{"formula": "24R-SiC", "sg": "R3m", "xc": "rev-vdW-DF2", "volume per atom [Å³ per atom]": 10.4, "expt.": "volume = 10.37 Å³/atom (24-layer polytype, diffraction)"}
{"formula": "PtSe2", "case": "sheet", "xc": "DFT (r2SCAN)", "lowest optical phonon frequency at Γ (imaginary shown as negative) [cm^-1]": 177.9}
{"formula": "HfWO5", "sg": "Pm, #6", "case": "under biaxial strain of +2% in the (001) plane", "xc": "DFT-PBEsol", "distance from O to its farthest first-shell neighbor [Å]": 2.165, "ε_⊥ (normal to the (001) plane) [%]": -0.735}
{"formula": "Ir4Ga3Si", "sg": "Im-3m, #229", "xc": "PET-MAD-S 1.6 (machine-learned potential)", "formation energy from the elements [eV atom⁻¹]": -0.41}
{"formula": "PbZrO3", "sg": "Amm2, #38", "case": "uniaxial strain ε = -1% along [010]", "xc": "DFT-PBE", "volume per atom [Å³ per atom]": 15.0, "expt.": "unstrained PbZrO3 (Amm2): volume = 14.36 Å³/atom (diffraction)"}
{"formula": "NbTiWSi6", "sg": "P2, #3", "xc": "DFT-PBEsol", "formation energy from the elements [eV atom⁻¹]": -0.59}
{"formula": "Ta4WC5", "sg": "R-3m, #166", "case": "under biaxial strain of +1.5% in the (0001) plane", "xc": "MACE-MPA-0 (machine-learned potential)", "volume per atom [Å³ per atom]": 11.2}
{"formula": "rutile MgF2", "case": "under biaxial strain of +3% in the (001) plane", "xc": "DFT-PBE", "ε(0)": 5.8, "expt.": "unstrained MgF2 (P42/mnm): static permittivity = 5.5"}
{"formula": "t-ZrO2", "case": "uniaxial [001] strain of +1%, laterally clamped", "xc": "DFT-PBEsol", "strain energy E_s [meV per atom]": 0.848, "axial stress under uniaxial loading (tensile positive) [GPa]": 3.001}
{"formula": "Zr2Se3Te", "sg": "P-3m1", "xc": "DFT (LDA)", "density of states within about 0.4 eV of the Fermi energy [states/eV per atom]": 0.224}
{"formula": "Pb2ZrTiO6", "sg": "Pmm2", "case": "-2.4% biaxial strain in the (010) plane", "xc": "DFT-PBE", "volume per atom [Å³ per atom]": 13.9}
{"formula": "HfMoS3Te", "sg": "P3m1, #156", "case": "under biaxial strain of +1% in the (0001) plane", "xc": "rev-vdW-DF2", "a [Å]": 3.473, "c lattice constant [Å]": 12.47, "mass density [g/cm³]": 6.354, "mean NN distance [Å]": 2.549, "minimum first-shell coordination distance d_min of Hf [Å]": 2.541, "distance from Hf to its farthest first-shell neighbor [Å]": 2.560}
{"formula": "4H-Ge", "case": "under biaxial strain of +1.5% in the (0001) plane", "xc": "DFT (r2SCAN)", "volume per atom [Å³ per atom]": 23.4, "expt.": "unstrained Ge (Fd-3m): volume = 22.64 Å³/atom (298 K, diffraction)"}
{"formula": "fluorite CdF2", "xc": "DFT-PBE", "mass density [g/cm³]": 6.033, "mean NN distance [Å]": 2.378, "a [Å]": 5.491, "average nearest-neighbor distance at the 8-coordinate Cd site [Å]": 2.378, "expt.": "density = 6.351 g/cm³ (CaF2 type, powder, 303 K, X-ray diffraction), a = 5.388 Å"}
{"formula": "YScAlN3", "sg": "P3m1, #156", "xc": "DFT-PBEsol", "modulus of rigidity (Hill average) [GPa]": 122.8, "isotropic Young's modulus in the Voigt–Reuss–Hill (VRH) scheme [GPa]": 306.6, "C11 [GPa]": 374.2, "C12 [GPa]": 130.5, "C13 [GPa]": 97.63}
{"formula": "HfNb3O8", "sg": "Immm, #71", "case": "under biaxial strain of +3.6% in the (010) plane", "xc": "DFT (r2SCAN)", "distance from O to its farthest first-shell neighbor [Å]": 2.242, "ε_⊥ (normal to the (010) plane) [%]": -1.817}
{"formula": "HfSSe", "case": "sheet", "xc": "MS2", "ionization potential [eV]": 5.99}
{"formula": "double perovskite Cs2NaYCl6", "xc": "DFT (r2SCAN)", "conduction-band effective mass [m_0]": 1.38}
{"formula": "MgZnO2", "sg": "Pm, #6", "case": "under biaxial strain of -2.25% in the (001) plane", "xc": "DFT-PBE", "hole effective mass (harmonic mean over directions) [m_0]": 1.084, "strain energy E_s [meV per atom]": 7.078, "average of the two in-plane principal stresses (tension taken as positive) [GPa]": -3.920}
{"formula": "YAlO3", "sg": "Imma, #74", "xc": "LDA (VWN)", "remark": "doubtful: it includes the strain energy of another functional's geometry", "ΔE (vs. R-3c phase) [meV per atom]": -1.92}
{"formula": "Ag6AsPO8", "sg": "P23", "case": "at 4 GPa", "xc": "MACE-MPA-0 (machine-learned potential)", "volume per atom [Å³ per atom]": 14.2}
{"formula": "ZnCr2O4", "sg": "I41/amd, #141", "xc": "PET-OMat-S+D3(BJ) (machine-learned potential)", "remark": "doubtful; without LO-TO splitting", "top zone-centre optical mode [cm^-1]": 663, "expt.": "ZnCr2O4 (cubic normal spinel, Fd-3m): highest zone-centre phonon = 684 cm⁻¹ (powder, 300 K, Raman)"}
{"formula": "Ga2AlAs3", "sg": "I-4m2, #119", "xc": "DFT-PBE", "calculated band gap [eV]": 0.63}
{"formula": "Hf2BO", "sg": "R-3m, #166", "case": "fixed Hf2CO cell", "xc": "DFT-PBEsol", "density of states within about 0.2 eV of the Fermi energy [states/eV per atom]": 0.293, "mean carrier speed at the Fermi energy [10⁵ m/s]": 6.748}
{"formula": "α-LaB3O6", "xc": "DFT-PBEsol", "remark": "doubtful", "hole effective mass (harmonic mean over directions) [m_0]": 2.176}
{"formula": "LaNdCuO4", "sg": "I4mm, #107", "case": "uniaxial strain ε = -1.6% along [110]", "xc": "MACE-MPA-0 (machine-learned potential)", "volume per atom [Å³ per atom]": 14.2}
{"formula": "CuInO2", "sg": "P4mm, #99", "case": "at 6 GPa", "xc": "DFT-PBEsol", "a [Å]": 3.897, "mean NN distance [Å]": 2.063, "minimum first-shell coordination distance d_min of Cu [Å]": 1.950, "distance from Cu to its farthest first-shell neighbor [Å]": 1.950}
{"formula": "Ni3Fe", "sg": "Pmmn, #59", "case": "under biaxial strain of +1% in the (001) plane", "xc": "PET-OMat-S (machine-learned potential)", "volume per atom [Å³ per atom]": 11.1, "expt.": "unstrained Ni3Fe (Pm-3m): volume = 11.14 Å³/atom (diffraction)"}
{"formula": "Nb3CN2", "sg": "P-6m2, #187", "case": "under biaxial strain of -1.5% in the (0001) plane", "xc": "PET-OMat-S (machine-learned potential)", "strain energy E_s [meV per atom]": 10.15, "average of the two in-plane principal stresses (tension taken as positive) [GPa]": -9.763}
{"formula": "MnFePt6", "sg": "Fm-3m, #225", "xc": "AM05", "net magnetic moment μ [Bohr magnetons per atom]": 1.08}
{"formula": "Cs2GeF6", "sg": "Fm-3m", "xc": "HSE06@PBE", "calculated E_g (direct) [eV]": 8.727}
{"formula": "KScPb2Se6", "sg": "Amm2, #38", "xc": "MACE-MPA-0 (machine-learned potential)", "lowest optical phonon frequency at Γ (imaginary shown as negative) [cm^-1]": -27.10}